Calculated properties

RuGe3O8 in Immm; PBEsol; largest single-site spin moment (m_max) 1.021 μB
M-niobium pentoxide, +2% uniaxial deformation along [110], cell otherwise fixed; r²SCAN+SOC; energy relative to the unstrained structure 5.241 meV/atom; axial stress under uniaxial loading (tensile positive) 5.549 GPa
Ni2In-type SrF2 in P63/mmc, at 12 GPa; HSE06+BSE; optical reflectivity at a wavelength of 589 nm 6.306 %; n(589 nm) 1.671; n(193 nm) 1.882; extinction coefficient κ (λ = 193 nm) 0.000; vs experimental value: SrF2 (Fm-3m) at ambient pressure: refractive index = 1.435 (powder, at 589 nm, grain immersion in white light)
antiperovskite Ti3InN; RPA@r²SCAN; heat of formation -0.9 eV per atom
MnRu4Sn3 in I4/mmm; PBEsol; bulk modulus B_0 206 GPa
C4H10O in P1, at 1.5 GPa; HSE06+D3(BJ) (remark: doubtful: the cell isn't fully relaxed); atomic volume 7 Å³/atom; vs experimental value: C4H10O (P1) at ambient pressure: volume = 7.99 Å³/atom (110 K, diffraction)
Zn2TeSO8 in P-4m2; HSE06; atomic volume 23 Å³/atom
K2CrSe2 in Ibam; PBEsol (remark: not the ground state); magnetic moment per atom 0.8 Bohr magnetons per atom
Y2ZrO3 in P-3m1; PBEsol; atomic volume 13 Å³/atom
Ti2Ta3V3 in Immm; r²SCAN; atomic volume 16 Å³/atom
Hg5ZnSe5Te in P3, +1% biaxial strain in the (0001) plane; r²SCAN; lattice constant a 7.614 Å; unit cell dimension c 7.091 Å; crystallographic density D_x 7.420 g/cm³; ⟨d_NN⟩ 2.618 Å; shortest bond length from Zn to its first coordination sphere 2.489 Å; d_max from Zn to its first coordination shell 2.495 Å
Mn6InGa3Al2 in Cm; r²SCAN; atomic volume 14 Å³/atom
MgHgBe2Te4 in R3m; MACE-MPA-0+D3(BJ) (machine-learned potential); atomic volume 28 Å³/atom
C14H10In2Cl4O4 in P-1; rVV10 (remark: doubtful: it relaxed to a cell whose proportions differ from the given one's by over 8%); atomic volume 13 Å³/atom
SnGeSi7C3 in Cm, -4.5% (001) biaxial strain; PBEsol; mean density of states in a window of roughly ±0.4 eV centred on E_F 0.240 states/eV per atom; energy relative to the unstrained structure 38.58 meV/atom; mean in-plane stress (negative in compression) -9.110 GPa
CoIn2 in Fddd, +0.75% strain applied along the [001] axis; PBEsol; mean density of states in a window of roughly ±0.4 eV centred on E_F 0.952 states/eV per atom; energy relative to the unstrained structure 0.496 meV/atom; axial stress under uniaxial loading (tensile positive) 1.188 GPa